Computed values

BiNbO$_{4}$ [C2/c]; r2SCAN; min. optical phonon freq. at Γ (imag. as negative): 68.50 cm^-1
Cs$_{2}$HgTe$_{2}$ [I4/mmm]; r2SCAN; ΔH$_{f}$: -0.92 eV atom⁻¹
Ca$_{2}$SrSn$_{2}$O$_{7}$ [I4/mmm]; r²SCAN+D3(BJ); volume: 13.4 Å^3/atom
Ta$_{2}$Mo$_{3}$C$_{2}$N$_{3}$ [P$\bar{6}$m2]; vdW-DF-cx; ΔH$_{f}$: -0.65 eV atom⁻¹
Sr$_{3}$N$_{2}$ [C2/m]; r2SCAN; min. optical phonon freq. at Γ (imag. as negative): 40.23 cm^-1
Cs$_{2}$SrMnI$_{4}$Br$_{2}$ [I4/mmm]; LDA; m$_{e}$*: 2.42 m₀
Ga7P3As3Sb [R3m], +1.2% uniaxial strain along [0001]; r2SCAN; strain energy: 1.462 meV per atom; uniaxial stress (+ tensile, − compressive): 1.742 GPa
Al$_{5}$NPAs$_{3}$ [Cm]; r²SCAN+D3(BJ)-ATM; ΔH$_{f}$: -0.68 eV atom⁻¹
InSnSb [P6$_{3}$mc], -1.2% uniaxial deformation along [0001]; r²SCAN+D3(BJ); strain energy: 0.450 meV per atom; uniaxial stress (+ tensile, − compressive): -0.485 GPa
CaPdGa2Pb [I4mm]; optB88-vdW; volume: 23.2 Å^3/atom
monoclinic NO$_{2}$, under 2 GPa; r²SCAN+D3(BJ) (remark: without LO-TO splitting); highest optical phonon frequency at Γ: 1805 cm^-1; vs experiment: NO2 (Im-3) at ambient pressure: highest zone-centre phonon = 1724 cm⁻¹ (Raman)
Cs$_{3}$F$_{2}$I [P$\bar{3}$m1]; HSE06; calculated direct band gap: 4.284 eV
Mn$_{3}$PdC [Pm$\bar{3}$m]; PBEsol (remark: not the ground state; without LO-TO splitting); highest optical phonon frequency at Γ: 665 cm^-1
TaV$_{2}$SiC$_{4}$ [P3m1]; HSE06; bulk modulus B$_{0}$: 223 GPa
Li$_{2}$PbGeS$_{4}$ [I$\bar{4}$2m], +2.4% [001] uniaxial strain, lateral dimensions fixed; LDA; strain energy: 2.225 meV per atom; uniaxial stress (+ tensile, − compressive): 1.445 GPa
LiIrAs2O6 [R3]; r²SCAN+rVV10; ΔH$_{f}$: -1.26 eV atom⁻¹
KAcSeTe [R3m]; PBEsol; bulk modulus B$_{0}$: 28 GPa
NaAg$_{2}$BiBr$_{4}$Cl$_{2}$ [P1]; PBEsol; bulk modulus B$_{0}$: 27 GPa
InOCl [Pmmn]; r²SCAN+D3(BJ); volume: 19.5 Å^3/atom
Ni$_{5}$PdCu$_{2}$ [I4/mmm]; MGGAC; density of states N(E) averaged over approximately E$_{F}$ ± 0.2 eV: 0.776 states/eV per atom; degree of spin polarisation around E$_{F}$: -63.52 %; highest spin magnetic moment among all atomic sites: 0.781 μ_B
Pt$_{2}$Ge [I4/mmm]; PET-MAD-S 1.6 (machine-learned potential); volume: 16.5 Å^3/atom
In2Ge2ScGaTe6 [C2]; PET-MAD-S 1.6 (machine-learned potential); volume: 28.6 Å^3/atom
GaPS2TeSe [P1], fixed AlPS2TeSe cell; PBEsol (remark: without LO-TO splitting); highest optical phonon frequency at Γ: 501 cm^-1
Ti$_{2}$SiGeO$_{8}$ [I$\bar{4}$m2]; r2SCAN (remark: doubtful); directionally averaged hole effective mass (harmonic mean): 1.927 m₀